Simulation summary

DFT (PBE) predicts that HfTi2NiSi4 in Pm (-1.5% uniaxial strain along [001]) has a N(E) within ~0.2 eV of EF of 0.480 states/eV per atom.
vdW-DF-cx predicts that rock salt niobium nitride (on the lattice of ZrN) has a N(E) within ~0.2 eV of EF of 0.547 states/eV per atom, an average vF of 7.403 10⁵ m/s, a G_VRH of 96.60 GPa, an aggregate Young's modulus Y (VRH) of 248.9 GPa, an elastic stiffness constant C11 of 410.6 GPa and an elastic stiffness constant C12 of 88.68 GPa. As measured, unstrained NbN (Fm-3m) has a shear modulus of 165 GPa (Voigt average of elastic constants measured by neutron scattering), a C11 of 608 GPa (295 K, neutron scattering) and a C12 of 134 GPa (295 K, neutron scattering). As measured, unstrained NbN (cubic, Fm-3m) has a Young's modulus of 360 GPa (298 K).
DFT (PBE) predicts that AuCuSn2 in P-6m2 (-3% uniaxial strain along [1-100]) has a N(E) within ~0.2 eV of EF of 0.346 states/eV per atom.
BLYP gives Cd3SnS4 in Cmmm a N(E) within ~0.2 eV of EF of 0.135 states/eV per atom.